Crystal, Symmetry, System, Functional, Remark, Result, experimental value
RuNiGaAl, #47, -, WC, -, density of states within about 0.4 eV of the Fermi level 0.333 states/eV per atom, -
Ag₁₂GaSn₃, #123, "neutral Ag antisite on the Sn site (Ag_Sn) (site 1 of 2), 32-site supercell, all Δμ = 0 relative to the elemental phases", PET-OMAD-S (machine-learned potential), -, formation energy 0.20 eV, -
Eu₂PBr(112̄0) slab, #166, 4.2 Å thick film, DFT (r2SCAN), -, magnetic moment 3.50 μB/atom, -
HfMo₂O₈, #164, -, DFT-LDA, doubtful: it includes the strain energy of another functional's geometry, formation energy -2.66 eV/atom, -
Sc2Pt5Zn, Pbam, -, DFT (r2SCAN), -, lattice constant a 5.591 Å; lattice constant b 11.10 Å; lattice constant c 4.030 Å; density 15.01 g/cm³; mean distance to the nearest neighbour 2.726 Å; shortest distance between two atoms 2.676 Å, -
ordered In₀.₅Ga₀.₂₅Al₀.₂₅P, #7, "neutral In antisite on the Al site (In_Al), 32-site supercell, all Δμ = 0 relative to the elemental phases", mBEEF, doubtful: it includes the strain energy of another functional's geometry, formation energy 0.83 eV, -
Hg5S3Se2, C2, "(100) surface, 18.9 Å film", DFT (PBEsol), -, electron affinity 5.33 eV, -
NiTa₂O₆, #136, -, B3LYP, -, calculated widest gap near the Fermi level 4.442 eV; calculated gap between filled and empty levels 4.442 eV; largest spin moment on one atom 1.734 μB, "ordered moment 1.93 μB (for Ni, at 2 K, by neutron diffraction, on a powder)"
CoNiCu(100) slab, #129, 3.7 Å thick film, rev-vdW-DF2, doubtful: it includes the strain energy of another functional's geometry, surface energy 2.39 J/m2, -
Mn₃Ga₂Al, #65, -, DFT (r2SCAN), -, magnetic moment 1.40 μB/atom, -
V₂Se₃, #12, "atomically thin sheet, 2-layer", DFT (r2SCAN), doubtful: the smearing may have much effect on the result, work function 5.11 eV, -
Ru₂CoCuAl₄(110) slab, #99, 10.5 Å thick film, DFT (PBEsol), -, density of states within about 0.2 eV of the Fermi level 0.656 states/eV per atom; spin polarisation near the Fermi level -2.12 %; largest spin moment on one atom 0.195 μB, -
BaMg4Ge2Si, P4/mmm, "neutral Ge interstitial, 32-atom cell", DFT (r2SCAN), -, density of states within about 0.4 eV of the Fermi level 0.202 states/eV per atom, -
Ti₂Rh₃Cu(101̄0) slab, #164, 3.7 Å thick film, SOGGA, doubtful: it includes the strain energy of another functional's geometry, surface energy 2.65 J/m2, -
Hf₂Mo₃Ge₄(010) slab, #14, 10.2 Å thick film, DFT (r2SCAN), -, mean distance to the nearest neighbour 2.573 Å; distance between the film's outermost nuclei 8.801 Å; shortest distance between two atoms 2.427 Å, -
VRh₂Ga(100) slab, #139, 7.8 Å thick film, DFT-LDA, -, density of states within about 0.2 eV of the Fermi level 1.091 states/eV per atom; spin polarisation near the Fermi level 27.69 %; largest spin moment on one atom 1.389 μB, -